Simulation summary

Compound	Symmetry	System	Method	Remark	Result	experimental value
WTe2	-	sheet, biaxial strain ε∥ = +2%	PBE	-	elastic strain energy 9.929 meV/atom; mean in-plane stress (σxx + σyy)/2 (negative in compression) 2.040 N/m	-
cubic ScPb2AsO6	No. 225	-	MACE-MPA-0 (machine-learned potential)	without LO-TO splitting	maximum zone-center phonon frequency (no LO-TO splitting) 707 cm-1	-
tetragonal PbZnO2	No. 129	-	r2SCAN	-	average electron effective mass 0.29 m₀	-
Co2CrFe3O8	R-3m	+0.75% biaxial strain in the (0001) plane	PBE	-	atomic volume 10.5 Å³/atom	-
hexagonal PdIrGe	No. 194	pressurized to 4 GPa	PET-MAD-S 1.6 (machine-learned potential)	-	atomic volume 14.2 Å³/atom	-
hexagonal NbSbBr	No. 187	-	rev-vdW-DF2	-	atomic volume 23.5 Å³/atom	-
tetragonal WMoO6	No. 123	pressurized to 16 GPa	vdW-DF-cx	-	N(E) within ~0.2 eV of EF 0.089 states/eV per atom	-
rhombohedral YAlO3	No. 167	biaxially strained by -2% in the (0001) plane	PBE	-	calculated band gap 5.11 eV	-
trigonal Zn2PI	No. 156	-	PET-OMAD-S (machine-learned potential)	-	atomic volume 25.1 Å³/atom	-
cubic Mn4Ni3Pd	No. 229	pressurized to 12 GPa	PBE	-	total magnetic moment per atom 0.00 Bohr magnetons per atom	-
trigonal WMoSSe3	No. 156	uniaxial [11-20] strain of +1.6%	MACE-MPA-0+D3(BJ) (machine-learned potential)	-	elastic strain energy 3.033 meV/atom; uniaxial stress σ (positive in tension) 3.007 GPa	-
monoclinic SnGeSiO6	No. 3	-	r2SCAN	-	average of the 4 shortest interatomic distances from the Sn site 1.925 Å	-
ω-Zr	-	-	LDA	-	elastic tensor component C13 56.04 GPa; elastic tensor component C33 209.9 GPa; elastic tensor component C44 29.18 GPa; Poisson's ratio (Voigt–Reuss–Hill average) 0.323; vL (polycrystal) 4.863 km/s; transverse sound velocity vt of the polycrystalline aggregate 2.488 km/s	Poisson's ratio = 0.311 (ultrasonic velocities), longitudinal speed of sound = 4.996 km/s (polycrystal, ultrasonic interferometry at about 7-11 GPa), transverse speed of sound = 2.616 km/s (polycrystal, ultrasonic interferometry at about 7-11 GPa)
tetragonal LuVS4	No. 141	-	PBEsol	-	average electron effective mass 0.49 m₀	-
rhombohedral Co2AgCu2	No. 166	biaxially strained by -1.2% in the (0001) plane	PET-OMat-S (machine-learned potential)	-	elastic strain energy 3.548 meV/atom; half-trace of the in-plane stress tensor (compression negative) -3.846 GPa	-
trigonal CoNi2Si6	No. 164	biaxially strained by +0.5% in the (0001) plane	PET-OMat-S (machine-learned potential)	-	elastic strain energy 0.491 meV/atom; half-trace of the in-plane stress tensor (compression negative) 1.186 GPa	-
monoclinic Ta5Nb5Ge6	No. 8	-	PBEsol	-	N(E) within ~0.4 eV of EF 0.398 states/eV per atom	-
hexagonal Ta2NbWC4	No. 187	biaxially strained by -1% in the (0001) plane	r2SCAN	-	calculated band gap 0.00 eV	-
orthorhombic KLaTi2O6	No. 38	-	PBEsol	-	calculated lowest direct bandgap 2.085 eV	-
trigonal CdHgZnS3	No. 156	-3.6% biaxial strain in (0001), no Poisson relaxation	SevenNet-0 (machine-learned potential)	-	elastic strain energy 26.35 meV/atom; half-trace of the in-plane stress tensor (compression negative) -5.184 GPa	-
trigonal WMo3S7Se	No. 156	uniaxial [1-100] strain of -3%	PBE+D3(BJ)	-	elastic strain energy 11.70 meV/atom; uniaxial stress σ (positive in tension) -7.083 GPa	-
perovskite YGaO3	-	-	LDA	-	harmonic mean of the directional hole effective masses 1.107 m₀	-
orthorhombic GaAl2Sb3	No. 44	+2.25% axial strain along [010] at fixed cross-section	MACE-MPA-0 (machine-learned potential)	-	elastic strain energy 4.171 meV/atom; uniaxial stress σ (positive in tension) 1.945 GPa	-
InGaAl2N4	I-42m	-	HSE06@PBE	-	calculated lowest direct bandgap 2.927 eV	-
tetragonal Sn2Al	No. 139	-4.5% axial strain along [110] at fixed cross-section	r2SCAN+rVV10	-	N(E) within ~0.2 eV of EF 0.493 states/eV per atom	-
trigonal HfMo2N3	No. 164	-	r2SCAN	doubtful	enthalpy of formation -0.80 eV atom⁻¹	-
VMo3Se5Te3	P3m1	-	rev-vdW-DF2	-	ρ 6.974 g cm⁻³; avg. NN distance rNN 2.580 Å; a-axis lattice constant 3.395 Å; lattice parameter c 26.63 Å; average of the 6 shortest interatomic distances from the V site 2.587 Å	-
trigonal SiGe	No. 156	-	PET-OMat-S (machine-learned potential)	-	bulk modulus K 71 GPa	-
TiGe2TaO6	Fm-3m	at 8 GPa	PBEsol	-	atomic volume 11.6 Å³/atom	-
orthorhombic TiNiSi	No. 62	biaxially strained by -1.5% in the (010) plane	SevenNet-l3i5 (machine-learned potential)	-	atomic volume 13.1 Å³/atom	unstrained TiNiSi (Pnma): volume = 13.19 Å³/atom (diffraction)
hexagonal HgO	No. 186	-	B3LYP	doubtful: the k-mesh, or the interpolation on it, may be too coarse	calculated lowest direct bandgap 0.473 eV	-
rhombohedral Nb5V2Ni6	No. 166	-	PBE	-	a-axis lattice constant 4.875 Å; lattice parameter c 26.44 Å	-